{"compound": "Te3Se3", "space_group": "R3, rhombohedral", "method": "HSEsol", "cell volume per atom [Å³ per atom]": 30.1}
{"compound": "KNbO2F", "space_group": "P4/mmm, tetragonal", "method": "DFT (r2SCAN)", "cell volume per atom [Å³ per atom]": 13.7}
{"compound": "GaVO4", "space_group": "C2/m", "method": "r²SCAN+U", "cell volume per atom [Å³ per atom]": 11.7}
{"compound": "PdBr2 (palladium(II) bromide)", "space_group": "P2_1/c, monoclinic", "method": "DFT (r2SCAN)", "cell volume per atom [Å³ per atom]": 28.0, "measured": "PdBr2 (C2/c): volume 27.39 Å³/atom (diffraction)"}
{"compound": "Tl2PdAs4Se6S2", "space_group": "Cm", "method": "r²SCAN+rVV10", "cell volume per atom [Å³ per atom]": 26.4}
{"compound": "TlCa2I5", "space_group": "Cmcm, orthorhombic", "method": "hybrid DFT (HSE06)", "cell volume per atom [Å³ per atom]": 42.5}
{"compound": "CsMn4O8", "space_group": "Cm, monoclinic", "method": "DFT (r2SCAN)", "cell volume per atom [Å³ per atom]": 11.3}
{"compound": "FeGeSi", "space_group": "Cmce, orthorhombic", "method": "DFT (r2SCAN)", "cell volume per atom [Å³ per atom]": 13.2}
{"compound": "HgZnTe2", "space_group": "P-4m2, tetragonal", "method": "DFT (r2SCAN)", "cell volume per atom [Å³ per atom]": 31.8}
{"compound": "HgBe4Te2Se2", "space_group": "P3m1, trigonal", "method": "DFT (r2SCAN)", "cell volume per atom [Å³ per atom]": 21.6}
{"compound": "TiOTe", "space_group": "P2_13, cubic", "method": "r²SCAN+U", "cell volume per atom [Å³ per atom]": 16.5}
{"compound": "CoBe2Al4", "space_group": "Cmcm, orthorhombic", "method": "DFT (r2SCAN)", "cell volume per atom [Å³ per atom]": 12.8}
{"compound": "ScSe2", "space_group": "C2/m", "method": "r²SCAN+rVV10", "cell volume per atom [Å³ per atom]": 24.0}
{"compound": "Ca2Zr2N3", "space_group": "R-3m, rhombohedral", "method": "optB86b-vdW", "cell volume per atom [Å³ per atom]": 15.5}
{"compound": "KTmSe2", "space_group": "R-3m", "method": "r²SCAN+rVV10", "cell volume per atom [Å³ per atom]": 27.6}
{"compound": "MgGe2Br6", "space_group": "Pa-3", "method": "hybrid DFT (HSE06)", "cell volume per atom [Å³ per atom]": 34.9}